At the DFT (LDA) level, GeS (Cmcm) shows a volume of 18.4 A^3/atom. Measurements on GeS (Pnma) find a volume of 20.54 Å³/atom (diffraction).

According to DFT-PBE, Nb4MoCN4 (R3m, rhombohedral) (at p = 7.5 GPa) has a volume of 10.5 A^3/atom.

At the DFT-PBE level, Ba2AlVS6 (P4/mmm, tetragonal) shows a volume of 21.9 A^3/atom.

According to SevenNet-0 (machine-learned potential), ordered HfSn0.5Ge0.5O4 (Cm, monoclinic) has a volume of 13.9 A^3/atom.

According to DFT-PBE, lead hafnate (PbHfO3) (R3m, rhombohedral) has a volume of 14.6 A^3/atom. In experiments on PbHfO3 (Pbam), the volume is 13.97 Å³/atom (diffraction).

According to PET-OMat-S (machine-learned potential), Pd2Ni2SiGe3 (Pm) (-3% biaxial strain in the (001) plane) has a volume of 14.5 A^3/atom.

According to SCAN, TaS (P63/mmc) has a volume of 15.1 A^3/atom.

At the PET-OMat-S (machine-learned potential) level, trigonal lithium hexafluorozirconate shows a volume of 11.5 A^3/atom. Measurements on it find a volume of 11.09 Å³/atom (diffraction).

At the MS2 level, ZrTaGe2 (Pmm2) shows a volume of 17.7 A^3/atom.

According to PET-OMat-S (machine-learned potential), BiCuSeO (P4/nmm, tetragonal) has a volume of 17.7 A^3/atom.

At the rigid-ion Morse (force field) level, ordered Sn0.25Si0.75O2 (C2, monoclinic) shows a volume of 14.8 A^3/atom.

At the PBE+D3(BJ) level, rock-salt CsCl (Fm-3m) (at 3 GPa) shows a volume of 36.5 A^3/atom. As measured, CsCl (Fm-3m) at ambient pressure has a volume of 43.24 Å³/atom (diffraction).

According to DFT-PBEsol, Na2W3O9 (P-3m1, trigonal) has a volume of 12.3 A^3/atom.

According to PET-MAD-S 1.6 (machine-learned potential), Sr2SnTiO6 (I4/m) (-1.5% biaxial strain in the (100) plane) has a volume of 12.4 A^3/atom.

According to GFN1-xTB (tight binding), hcp Ir (P63/mmc) (+2% biaxial strain in the (0001) plane) has a volume of 15.6 A^3/atom. In experiments on unstrained Ir (Fm-3m), the volume is 14.15 Å³/atom (diffraction).

At the DFT-PBEsol level, Mg5ZnO6 (P31m, trigonal) (at p = 10 GPa) shows a volume of 10.4 A^3/atom.